With r2SCAN+rVV10, we obtain for Zr₂VAs₂ in #139 an atomic volume of 17.9 Å³ per atom.
Calculations on TiNiCu in I4mm with r²SCAN yield an atomic volume of 12.6 Å³ per atom.
Calculations on Rh₂Ir₂Be₃ in #139 with r²SCAN yield an atomic volume of 11.2 Å³ per atom.
As measured, LiOH (P4/nmm) has a volume of 9.08 Å³/atom (diffraction). Calculations on LiOH in P42 with r²SCAN yield an atomic volume of 8.1 Å³ per atom.
Calculations on EuGeF in #166 with r²SCAN yield an atomic volume of 20.2 Å³ per atom.
With r2SCAN+rVV10, we obtain for Ba₂ThC₆ in #12 an atomic volume of 19.4 Å³ per atom.
With PBE, we obtain for KIr₂GaSi in #107 an atomic volume of 19.2 Å³ per atom.
With r2SCAN+rVV10, we obtain for zinc chromate in #63 an atomic volume of 11.7 Å³ per atom.